First-principles data

The reaction Ge-H* + Ge2H6 → Ge-GeH3* + GeH4 on 2×1-reconstructed Ge(100) with both atoms of each dimer terminated by one H apiece (in-plane cell area 1.28 nm², pressure of the gas 10 Pa) was studied in transition-state theory on ωB97M-V//r²SCAN+rVV10 (remark: r2SCAN+rVV10 missed its lab check on sticking probabilities; a lower path may exist; with estimated vibrations), where its log10 k_fwd (k_fwd in s⁻¹, adsorbed reactant) at 250 °C equals -13.7.
the reaction Al(C2H5)3* → Al(C2H5)2* + C2H5* on Al-terminated θ-CuAl2(001) precovered with 6.2 C2H5 per nm² (1.46 nm² cell) was studied in harmonic transition-state theory on rev-vdW-DF2 (remark: this method missed its lab check on clean surfaces' barriers; the surface itself rearranges; the layer rearranges into a higher form than its reference, and a lower one may exist; may be too fast, as any rise to the separated fragments isn't counted), where its log10 k_f(200 °C) in s⁻¹ equals -15.7, its log10 k_f(300 °C) in s⁻¹ equals -11.5, its log10 k_f(400 °C) in s⁻¹ equals -8.5 and its log10(reaction probability per collision from the gas) at 300 °C, site blocking by the layer ignored equals -24.0.
the surface reaction CNH₂_ads → NH₂_ads + C_ads over Mo(111) was studied in optB88-vdW//rev-vdW-DF2 (remark: the same calculation in rev-vdW-DF2 missed its lab check), where its intrinsic activation energy of the surface step, from the adsorbed reactant equals 0.86 eV.
A hydroxyl's O at interstitial H (charge -1; with two electrons trapped on metals) in amorphous In-Ga-Zn-O (In:Ga:Zn = 2:2:1) was studied in LAK ΔSCF on r²SCAN geometries (remark: a learned potential made the glass; some sites may ionize in a larger cell; some sites aren't minima in HSE06; some sites include a lasting rearrangement of the glass; most sites are probably less stable than at charge +1), where its 1σ spread of the O 1s core-level binding-energy shift over 32 sites equals 0.50 eV.
Within ωB97X-D3(BJ), gaseous CoI(CO)2 is found to have a μ of 4.72 D.
Within PBEsol, the band of the symmetric C-H stretch of CH3 bonded to Si (3 modes per cell) at the reacting site after the step O-H* + SiMe3(NMe2) → O-SiMe3* + HNMe2 on (0001) facet of hexagonal wurtzite ZnO hydroxylated to 5.6 bridging OH sites per nm² (cell area 1.1 nm²) (remark: such values missed their lab check in r2SCAN+rVV10; the slab has an unscreened polarization field; the product may have lower forms) is found to have a harmonic freq. (intensity-weighted avg.) of 2932 cm⁻¹.
Cu2HfIn in Fm-3m was studied in PBEsol, where its unit-cell edge length a equals 6.315 Å. When it is measured, a = 6.351 Å (single crystal, single-crystal X-ray diffraction).
Within r²SCAN+rVV10, the polar o-phase of Hf₀.₅Zr₀.₅O₂ (Pca2₁) (single-domain (001) epitaxial film at -2% in-plane biaxial strain, single Hf₁₆Zr₁₆O₆₄ SQS, 1 ∥ long axis, 3 ∥ polarization defined relative to the fluorite phase) (remark: not checked against measurements) is found to have a d33,f (clamped film, out-of-plane) of -2.13 pm/V.